## Cd3HgSeTe3 (R3m), (11-20) surface, 6.8 Å film
GGA-PBE results
IP: 5.12 eV

## rhombohedral TlSbTe$_{2}$ (No. 166), (11$\bar{2}$0) slab, film thickness 11.2 Å
r²SCAN results
remark: doubtful: it includes the strain energy of another functional's geometry
surface energy per unit area: 0.35 J m⁻²

## HfRh3 (Pm-3m), Zr substituting for Hf, 1 in 8
GGA-PBE results
ΔE$_{sub}$: 0.20 eV

## orthorhombic Ta$_{2}$O$_{5}$ (No. 59), (010) slab, film thickness 6.5 Å
MACE-MPA-0 (machine-learned potential) results
surface energy per unit area: 0.70 J m⁻²

## triclinic Zn$_{4}$Hg$_{5}$S$_{3}$Te$_{6}$ (No. 1)
Stillinger-Weber (force field) results
volume per atom: 28.1 Å3/atom

## CuPt-ordered Ga2PAs (R3m), (11-20) surface, 5.9 Å film
GGA-PBEsol results
electron affinity: 4.98 eV

## Pb3CdTe4 (R-3m), (11-20) surface, 6.7 Å film
GGA-PBEsol results
electron affinity: 4.34 eV

## monoclinic ScAl$_{2}$In$_{3}$N$_{6}$ (No. 10)
B3LYP results
remark: doubtful: it includes the strain energy of another functional's geometry
mixing enthalpy with respect to P2/m ScInN$_{2}$ and P2/m AlInN$_{2}$: 47.74 meV atom⁻¹

## tetragonal TiTa$_{2}$Co$_{9}$ (No. 123), Ni incorporated on the Co sublattice (site 4 of 4), x_Ni = 11.1%
GGA-PBEsol results
cell parameter a: 3.584 Å
c-axis lattice parameter: 10.62 Å
doped-site bond distance d$_{avg}$, averaged over the 12 nearest neighbours: 2.506 Å
atomic volume change ΔΩ/Ω$_{0}$: 0.248 %

## Ba2TiPbO6 (Fm-3m), N substituting for O, 16.7% N
RPBE results
calculated width of the largest electronic gap close to E$_{F}$: 0.317 eV
calculated E$_{LUMO}$ − E$_{HOMO}$: 0.000 eV

## tetragonal Fe$_{2}$CoMn (No. 123)
GGA-PBEsol results
cell parameter a: 2.768 Å
c-axis lattice parameter: 5.651 Å
crystallographic density D$_{x}$: 8.653 g/cm3
mean nearest-neighbour distance: 2.411 Å
minimum distance between any two atoms: 2.409 Å

## TiS2, sheet
GGA-PBEsol results
IP: 6.78 eV

## tetragonal Cu$_{2}$ZnSnS$_{4}$ (No. 121)
r²SCAN results
calculated width of the largest electronic gap close to E$_{F}$: 0.365 eV
calculated E$_{LUMO}$ − E$_{HOMO}$: 0.365 eV

## hexagonal Ga$_{2}$TeSe (No. 186), two-dimensional (2D) nanosheet, 2 ML
r2SCAN+D3(BJ) results
remark: doubtful
IP: 5.03 eV

## GaBP2 (P3m1), Si substituting for Ga, 1 in 9
PW91 results
remark: doubtful
total spin moment per cell: 0.114 Bohr magnetons
maximum site-projected spin moment: 0.002 Bohr magnetons

## orthorhombic NiSi (No. 59), (001) slab, film thickness 18.7 Å
rVV10 results
remark: doubtful: it includes the strain energy of another functional's geometry
surface energy per unit area: 1.82 J m⁻²

## FeSi2 (Fm-3m)
RPBE results
density of states within about 0.2 eV of the Fermi energy: 0.812 states/eV per atom
mean Fermi speed: 4.257 10⁵ m/s
spin polarization around the Fermi energy: -7.20 %
maximum site-projected spin moment: 0.305 Bohr magnetons

## tetragonal Pt$_{2}$Si (No. 139), (100) slab, film thickness 6.0 Å
GGA-PBE results
density of states within about 0.2 eV of the Fermi energy: 0.379 states/eV per atom

## BaSnS$_{2}$, (010) surface slab, ~12 Å thick, outermost Ba replaced by Ca
HSE06@PBE results
calculated E$_{g}$ (direct): 2.473 eV

## Si3CGe2 (P3m1), (11-20) surface, 7.3 Å film
AM05 results
density of states within about 0.2 eV of the Fermi energy: 0.226 states/eV per atom

## beta-Nb$_{3}$Br$_{8}$
PBE+D3(BJ) results
cell parameter a: 7.054 Å
c-axis lattice parameter: 38.53 Å
crystallographic density D$_{x}$: 5.508 g/cm3
mean nearest-neighbour distance: 2.619 Å
average interlayer distance d: 6.421 Å
experiment: a = 7.08, c = 38.975 Å (diffraction), density = 5.404 g/cm³ (β, X-ray density)

## monoclinic Cs$_{2}$H$_{4}$AsPO$_{8}$ (No. 6)
r²SCAN results
maximum phonon frequency at Γ (simulation cell): 3087 cm⁻¹

## Rh2CdPb3 (Fmm2)
GGA-PBEsol results
density of states within about 0.2 eV of the Fermi energy: 0.538 states/eV per atom

## trigonal CdHgSe$_{2}$ (No. 156), (11$\bar{2}$0) slab, film thickness 4.3 Å
GGA-PBE results
IP: 5.58 eV

## alpha′-Ga$_{2}$S$_{3}$ (No. 9), (010) slab, film thickness 13.1 Å
HSE06@PBE results
calculated E$_{g}$ (direct): 2.731 eV
experiment: bulk Ga2S3 (Cc): band gap = 3.4 eV

## monoclinic Ru$_{2}$GeSi (No. 4), (001) slab, film thickness 9.7 Å
LDA results
calculated VBM–CBM gap: 0.00 eV
experiment: bulk RuSi0.5Ge0.5 (alloy, P213): band gap = 0.2 eV (electrical transport)

## monoclinic TiMo$_{2}$ (No. 11), (010) slab, film thickness 11.0 Å
LDA results
remark: doubtful: it includes the strain energy of another functional's geometry
surface energy per unit area: 2.80 J m⁻²

## rock-salt InN (No. 225)
GGA-PBE results
cell parameter a: 4.700 Å

## monoclinic Sb$_{4}$S$_{3}$Se$_{3}$ (No. 10), two-dimensional (2D) nanosheet, 3 ML
r2SCAN+D3(BJ) results
effective mass of electrons: 0.16 m_0

## VCl3 (R-3)
r2SCAN+rVV10 results
total magnetic moment per atom: 0.50 μ_B/atom

## tetragonal CoNi$_{2}$Si$_{6}$ (No. 139), (100) slab, film thickness 3.8 Å
GGA-PBEsol results
density of states within about 0.2 eV of the Fermi energy: 0.420 states/eV per atom

## monoclinic TeSe$_{5}$ (No. 5)
GGA-PBE results
formation energy: 0.00 eV/atom